Calculated properties

- MgZn3O4 [Pmc21]: HSE06 computed widest gap in the density of states around EF 3.020 eV, computed gap between the highest occupied and lowest unoccupied levels 3.020 eV; vs lab value: MgZn3O4 (alloy, P63mc): band gap = 3.83 eV (film, optical absorption)
- LaCoN3 [C2/m], Fe substituting for Co, 25% Fe: PBEsol+SOC computed widest gap in the density of states around EF 0.343 eV, computed gap between the highest occupied and lowest unoccupied levels 0.343 eV
- YScGe₂O₇ [C2, monoclinic], neutral Sc antisite on the Ge site, cell size N_atoms = 33: optPBE-vdW computed widest gap in the density of states around EF 4.036 eV, computed gap between the highest occupied and lowest unoccupied levels 0.191 eV
- MgHgZnS3 [P3m1]: HSE06 computed widest gap in the density of states around EF 1.940 eV, computed gap between the highest occupied and lowest unoccupied levels 1.940 eV
- BeZn3O4 [Pmn21], Ag substituting for Zn (site 1 of 2), 1 in 12: PBEsol computed widest gap in the density of states around EF 1.175 eV, computed gap between the highest occupied and lowest unoccupied levels 0.051 eV
- Na₂LiRhH₆ [P-3m1, trigonal]: r2SCAN computed widest gap in the density of states around EF 3.322 eV, computed gap between the highest occupied and lowest unoccupied levels 3.322 eV
- ordered SrSe₀.₈Te₀.₂ [I4/m, tetragonal]: HSE06 computed widest gap in the density of states around EF 2.921 eV, computed gap between the highest occupied and lowest unoccupied levels 2.921 eV
- Cu₂MnZrS₄ [Fmm2, orthorhombic], neutral H interstitial defect, cell size N_atoms = 32: PBEsol computed widest gap in the density of states around EF 0.468 eV, computed gap between the highest occupied and lowest unoccupied levels 0.468 eV
- titanium dibromide (TiBr₂) [C2/m, monoclinic]: HISS (remark: doubtful: the cells may be in different spin or electronic states, so their differences needn't come from the stated change) computed widest gap in the density of states around EF 0.543 eV
- Mg5NiO6 [C2/m], neutral Mg vacancy (site 1 of 3), 36-atom cell: HSE06 (remark: doubtful) computed widest gap in the density of states around EF 1.617 eV
- ordered Sr₀.₅Ca₀.₅CrO₄ [I-4m2, tetragonal], neutral F interstitial defect, cell size N_atoms = 36: DD-r2SCANH computed widest gap in the density of states around EF 4.252 eV, computed gap between the highest occupied and lowest unoccupied levels 4.252 eV, total spin magnetic moment of the cell 1 μ_B, maximum atom-resolved spin moment 0.635 μ_B
- MgZn₂O₃ [Pm, monoclinic], neutral Mg vacancy (site 2 of 2), cell size N_atoms = 24: HSE06 computed widest gap in the density of states around EF 1.950 eV, computed gap between the highest occupied and lowest unoccupied levels 0.280 eV, total spin magnetic moment of the cell 2 μ_B, maximum atom-resolved spin moment 0.563 μ_B; vs lab value: MgZn2O3 (alloy, P63mc): band gap = 3.99 eV (film, optical transmission)
- La₄MnOS₆ [P6₃mc, hexagonal]: BEEF-vdW (remark: not the ground state) computed widest gap in the density of states around EF 1.239 eV, computed gap between the highest occupied and lowest unoccupied levels 1.239 eV
- orthorhombic barium digermanide: HSE06 computed widest gap in the density of states around EF 0.974 eV, computed gap between the highest occupied and lowest unoccupied levels 0.974 eV; vs lab value: band gap = 1.0 eV (orthorhombic)
- TlMnAsI₆ [P312, trigonal]: HSE06 computed widest gap in the density of states around EF 2.521 eV, computed gap between the highest occupied and lowest unoccupied levels 2.521 eV, maximum atom-resolved spin moment 4.692 μ_B
- Sn₂PtS₅Se, neutral Sn vacancy (next to 5 S and 1 Se) in a sheet, cell size N_atoms = 27: HSE12 computed widest gap in the density of states around EF 1.496 eV, computed gap between the highest occupied and lowest unoccupied levels 1.496 eV
- Ca2SnO4 [Pbam]: vdW-DF-cx computed widest gap in the density of states around EF 2.877 eV, computed gap between the highest occupied and lowest unoccupied levels 2.877 eV; vs lab value: band gap = 5.05 eV
- ordered GaP₀.₅As₀.₅ [Cm, monoclinic], Si replacing As (site 2 of 2), 12.5% Si-doped: r2SCAN computed widest gap in the density of states around EF 1.089 eV, computed gap between the highest occupied and lowest unoccupied levels 0.000 eV; vs lab value: undoped GaP0.5As0.5 (alloy, F-43m): band gap = 2.05 eV
- RaGa₂SiSe₆ [P1, triclinic], neutral interstitial Se, cell size N_atoms = 30: PBEsol computed widest gap in the density of states around EF 1.713 eV, computed gap between the highest occupied and lowest unoccupied levels 1.713 eV
- Bi₃SbSe₃ [P2₁/m, monoclinic], Mg replacing Bi (next to 1 Sb and 5 Se), 1 in every 12 substituted: PBEsol (remark: doubtful: the cells may differ in a second way, such as a distortion that only some of them made, so their differences needn't come from the stated change) computed widest gap in the density of states around EF 0.392 eV, computed gap between the highest occupied and lowest unoccupied levels 0.000 eV
- Ba₃Hf₂O₇ [I4/mmm, tetragonal], Sc replacing Hf, 1 in every 4 substituted: PBEsol+U computed widest gap in the density of states around EF 3.529 eV, computed gap between the highest occupied and lowest unoccupied levels 0.000 eV
- Mg2Cd3Se2Te3 [Imm2]: HSE06 computed widest gap in the density of states around EF 1.898 eV, computed gap between the highest occupied and lowest unoccupied levels 1.898 eV
- ZrTeS₄, ultrathin sheet: HLE16 computed widest gap in the density of states around EF 1.451 eV, computed gap between the highest occupied and lowest unoccupied levels 1.451 eV
- GeRhTe3, sheet: HSE06 computed widest gap in the density of states around EF 1.118 eV, computed gap between the highest occupied and lowest unoccupied levels 1.118 eV